Simulation summary

| Formula | Symmetry | Case | expt. | Method | Remark | Result |
|---|---|---|---|---|---|---|
| Cd₃PSb | Pmm2 | biaxial ε∥ = -1%, (001) plane | - | PET-OMat-S (machine-learned potential) | - | V/N 28 Å3/atom |
| SnSi4Ge5 | Imm2 | - | - | vdW-DF-cx | doubtful: it includes the strain energy of another functional's geometry | formation energy from the elements 0.0 eV/atom |
| Al₂BLa | P6₂22 | - | - | SevenNet-l3i5 (machine-learned potential) | - | second-order elastic constant C44 9.04 GPa; Voigt-Reuss-Hill Poisson ratio ν_VRH 0.385; longitudinal wave velocity of the polycrystalline aggregate 4.557 km/s; transverse elastic wave velocity in the polycrystal 1.968 km/s; θD from the mean sound velocity 249.7 K |
| CoCuNiPt | Pmmm | biaxial ε∥ = -0.75%, (100) plane | - | DFT-LDA | - | lattice constant a 3.595 angstrom; unit-cell parameter b 3.565 angstrom; c lattice constant 3.587 angstrom; ρ 13.59 g/cm^3; mean distance to the closest neighbouring atom 2.529 angstrom; shortest Ni–neighbor distance in the first coordination shell 2.529 angstrom |
| ordered Ta₀.₅Nb₀.₅N | Imm2 | biaxial ε∥ = +1.5%, (001) plane | - | DFT (PBEsol) | - | distance from Nb to its farthest first-shell neighbor 2.264 angstrom; relative change in the (001) interplanar spacing -0.680 % |
| AlB₃N₄ | Imm2 | P = 6 GPa | - | PBE+D3(BJ) | - | distance from Al to its farthest first-shell neighbor 1.686 angstrom; relative volume change -11.71 % |
| CCl₂Ga₂ | P3̄m1 | - | - | DFT-LDA | without LO-TO splitting | highest-frequency Γ mode without LO–TO splitting 530 1/cm |
| WO3 | Pm-3m | -2.4% uniaxial strain along [111] | - | MACE-MPA-0 (machine-learned potential) | - | frequency of the lowest Γ-point optical mode (negative values denote imaginary frequencies) -93.28 1/cm |
| alpha-sodium aluminium hydride | - | - | a = 5.021, c = 11.346 Å (diffraction), density = 1.28 g/cm³ (tetragonal) | DFT (PBE) | - | lattice constant a 4.998 angstrom; c lattice constant 11.10 angstrom; ρ 1.294 g/cm^3; mean distance to the closest neighbouring atom 1.768 angstrom; shortest Al–neighbor distance in the first coordination shell 1.641 angstrom; distance from Al to its farthest first-shell neighbor 1.641 angstrom |
| AlCdInO₄ | Imma | biaxial ε∥ = -2.4%, (001) plane | - | DFT (PBE) | - | V/N 12 Å3/atom |
| HfSe₂Te₂Zr | - | 2D form, εxx = +6%, other strain components zero, x ∥ shortest lattice vector | - | DFT (PBEsol) | - | ionization potential (IP) 5.2 eV |
| Pt2GeSi | P21/m | - | - | MS2 | - | average DOS within approximately ±0.2 eV of the Fermi level 0.253 states/eV per atom |
| ordered Ge₀.₅Si₂.₅N₄ | Pm | -2.25% biaxial (100) strain at constant perpendicular cell length | - | HSE06@PBE | - | calculated band gap Eg 6.0 eV |
| AlBN₂ | Pmma | P = 4.5 GPa | - | r2SCAN meta-GGA | - | calculated lowest direct band-gap energy E_dir 3.211 eV |
| AsB₂N | P3m1 | - | - | PET-OMat-S (machine-learned potential) | - | V/N 10 Å3/atom |
| HfTi3O8 | P2/m | - | - | LAK | doubtful: it includes the strain energy of another functional's geometry | formation energy from the elements -3.5 eV/atom |
| CPbSSi | R3m | P = 2 GPa | - | r2SCAN meta-GGA | doubtful | effective mass of electrons 0.45 mₑ |
| xenotime yttrium orthophosphate | I4₁/amd | under +2.25% shear between [100] and [001] | - | DFT (PBEsol) | - | frequency of the lowest Γ-point optical mode (negative values denote imaginary frequencies) 110.8 1/cm |
| Sr2NiMoO6 | Fm-3m | - | - | PBE+U | - | net magnetization 0.2 Bohr magnetons per atom |
| NbReS₂Se₂ | P6̄m2 | under uniaxial strain of -2% in the [11̄00] direction | - | rev-vdW-DF2 | - | V/N 20 Å3/atom |
| BaCaVO4 | I4mm | -1.5% biaxial strain in the (100) plane | - | DFT (PBEsol) | doubtful: the k-mesh, or the interpolation on it, may be too coarse | average DOS within approximately ±0.2 eV of the Fermi level 0.363 states/eV per atom |
| LiC | Immm | -1% biaxial strain in the (001) plane | - | MACE-MPA-0 (machine-learned potential) | - | ΔE vs. the undeformed cell 1.098 meV atom⁻¹; average in-plane stress (tensile positive) -1.522 GPa |
| SiO2 | Ima2 | - | - | revPBE+D3 | doubtful: it relaxed to a cell whose proportions differ from the given one's by over 8% | harmonic mean of the directional hole effective masses 3.247 mₑ |
| thorium hexaboride (ThB₆) | Pm3̄m | +1.6% biaxial (001) strain at constant perpendicular cell length | - | r2SCAN meta-GGA | - | average DOS within approximately ±0.2 eV of the Fermi level 0.225 states/eV per atom; ΔE vs. the undeformed cell 8.683 meV atom⁻¹; average in-plane stress (tensile positive) 8.436 GPa |
| Sr3Hf2SnO9 | P4/mmm | - | - | GLLB-SC | - | effective mass of electrons 0.50 mₑ |
| Mn2AlB2 MAB phase | Cmmm | - | - | DFT (PBEsol) | - | net magnetization 0.1 Bohr magnetons per atom |
| AgCu₂In | F4̄3m | P = 6 GPa | - | DFT-LDA | - | average DOS within approximately ±0.2 eV of the Fermi level 0.262 states/eV per atom; Fermi velocity averaged over the Fermi surface 12.99 10⁵ m/s |
| AuIn4 | Ccce | -1% biaxial strain in the (010) plane | - | DFT-LDA | - | average DOS within approximately ±0.2 eV of the Fermi level 0.403 states/eV per atom |
| CuPt-ordered In₀.₅Ga₀.₅Sb | R3m | - | - | DFT (PBEsol) | - | V/N 32 Å3/atom |
| GePbSn₂ | P3m1 | - | - | WC | - | formation energy from the elements 0.2 eV/atom |
| Cu₃InO₂ | Pmma | P = 8 GPa | - | PBE+D3(BJ) | - | average DOS within approximately ±0.4 eV of the Fermi level 0.172 states/eV per atom |
| indium gallium zinc oxide (ZnInGaO₄) | Imma | constrained to the CdInGaO₄ lattice | - | DFT (PBE) | - | mean distance to the closest neighbouring atom 2.099 angstrom; avg. NN distance at the Zn site (4 neighbors) 2.131 angstrom |